| formula | space group | case | theory | remark | result | measured |
|---|---|---|---|---|---|---|
| InGaAl2P4 | P3m1 | Si substituting for P (next to 4 Al), 25% Si | HSE06 hybrid DFT | - | calculated energy gap between occupied and unoccupied states 0.000 eV | - |
| InSb | - | (110)-oriented film, ~9 Å thick | PBE0@PBE | - | calculated minimum direct band gap 2.063 eV | - |
| TlGaTe2 | I4/mcm | (101) surface, 7.9 Å film | DFT (PBEsol) | - | ionisation energy 4.8 eV | - |
| Al₈Se₇S | P3m1, #156 | Te-for-Se substitution (site 4 of 7), on 1 of 28 sublattice sites | PBE+D3(BJ) | - | substitution energy E_sub 0.9 eV | - |
| Ta₃Ge₂Si₄ | C222, #21 | - | DFT (PBEsol) | - | density of states N(E) averaged over approximately EF ± 0.2 eV 0.369 states/eV per atom | - |
| Ni₂SSe | P6̄m2, #187 | - | PET-OMat-S (machine-learned potential) | - | minimum optical phonon frequency ω_min at the Γ point (imaginary modes negative) 96.79 1/cm | - |
| FeB-type TiSi | - | (010) surface plane, 7.2 Å thick | DFT (PBE) | doubtful: it includes the strain energy of another functional's geometry | specific surface energy 1.9 J m⁻² | - |
| Pt2GeSi | P21/c | (001) surface, 7.3 Å film | PET-OMAD-S (machine-learned potential) | - | specific surface energy 1.5 J m⁻² | - |
| CsO₂ | I4/mmm, #139 | neutral C at an interstitial site, in-plane strain: -2% biaxial, plane: (001), cell size: 24 atoms, μ_Cs at the Cs-rich limit | DFT (PBEsol) | - | formation energy E_f -4.4 eV | - |
| MoWSeTe₃ | C2/m, #12 | two-dimensional crystal, thickness of 2 layers | HSE06@PBE | - | calculated VBM–CBM gap 1.4 eV | - |
| RhCo | P-6m2 | (11-20) surface, 6.5 Å film | vdW-DF-cx | - | magnetic moment 1.2 μ_B/atom | - |
| Ti₂Tl₂AsPSe₁₀ | Cm, #8 | - | rev-vdW-DF2 | - | volume 27 A^3/atom | - |
| double perovskite NbYBa₂O₆ | - | (110) surface plane, 5.9 Å thick | DFT (PBEsol) | - | calculated minimum direct band gap 2.426 eV | bulk NbYBa2O6 (Fm-3m): band gap = 3.8 eV (powder, diffuse reflectance) |
| MnNaAs | P4/nmm, #129 | neutral vacant As site, calculated in a cell of 24 atoms | DFT (PBE) | - | average outward breathing displacement of the defect's nearest neighbours -0.128 Å; maximum host-atom displacement Δr_max 0.138 Å | - |
| Mo3CrN4 | P-3m1 | - | r2SCAN meta-GGA | doubtful | density of states N(E) averaged over approximately EF ± 0.2 eV 0.448 states/eV per atom | - |
| Co6NiRuSi16 | Fm-3m | - | DFT (PBE) | doubtful: it includes the strain energy of another functional's geometry | excess enthalpy over a mechanical mixture of Pm3̄m Co₃NiSi₈ and Pm3̄m Co₃RuSi₈ 1.237 meV/atom | - |
| Al2PAs | P3m1 | - | r2SCAN meta-GGA | - | a 3.932 Å; c 6.467 Å; density ρ 3.066 g cm⁻³; average nearest-neighbour interatomic distance 2.395 Å; mean separation ⟨d⟩ between phosphorus and its 4 closest neighbors 2.390 Å | - |
| Hf₂CO | R3̄m, #166 | neutral vacant C site, 28 atoms per supercell, pure elements as reference | DFT (PBEsol) | - | formation energy E_f 3.0 eV | - |
| GeZrO₄ | Cmmm, #65 | (100) surface plane, 9.8 Å thick | DFT (PBEsol) | - | calculated minimum direct band gap 0.705 eV | - |
| NiCo₂Si₆ | I4/mmm, #139 | - | DFT (PBEsol) | - | volume 13 A^3/atom | - |
| Zn₅SSe₂Te₂ | R3m, #160 | (112̄0) surface plane, 6.1 Å thick | DFT (PBEsol) | - | specific surface energy 0.4 J m⁻² | - |
| AlTa₃C₂ MAX phase | - | - | DFT-LDA | - | density of states N(E) averaged over approximately EF ± 0.4 eV 0.209 states/eV per atom | - |
| SnHfO₄ | Cmmm, #65 | (010) surface plane, 13.8 Å thick | DFT (PBEsol) | - | electron affinity 5.7 eV | - |
| wurtzite ZnO | - | (101̄0) surface plane, 8.5 Å thick | DFT (PBE) | - | calculated VBM–CBM gap 1.0 eV | bulk ZnO (wurtzite, P63mc): band gap = 3.2 eV |
| AlGa₂In₂P₅ | Imm2, #44 | (010) surface plane, 4.0 Å thick | DFT (PBEsol) | - | ionisation energy 5.4 eV | - |
| NbCrSe₄ | - | two-dimensional crystal | HSEsol | doubtful: this k-mesh is coarse for a metal | work function φ 5.4 eV | - |
| MoVO₅ | P4/n, #85 | - | rVV10 | - | formation enthalpy -2.3 eV atom⁻¹ | - |
| NiCoFe | P3m1, #156 | - | SevenNet-0 (machine-learned potential) | - | elastic constant C44 21.62 GPa | - |
| tetragonal ZrO₂ | - | (101) surface plane, 14.7 Å thick | HSE06 hybrid DFT | - | calculated VBM–CBM gap 5.3 eV | bulk ZrO2 (tetragonal, P42/nmc): band gap = 5.8 eV |
| NiPtGeSi | P4mm, #99 | - | DFT (PBE) | without LO-TO splitting | highest phonon wavenumber at q = 0 (without LO–TO splitting) 285 1/cm | - |
| NiSi | Pmmn, #59 | (010) surface plane, 8.1 Å thick | DFT (PBEsol) | - | work function φ 5.0 eV | NiSi (Pnma): work function = 4.82 eV |
| Si₂CGe | P3m1, #156 | (112̄0) surface plane, 6.8 Å thick | r2SCAN meta-GGA | doubtful: it includes the strain energy of another functional's geometry | specific surface energy 0.4 J m⁻² | - |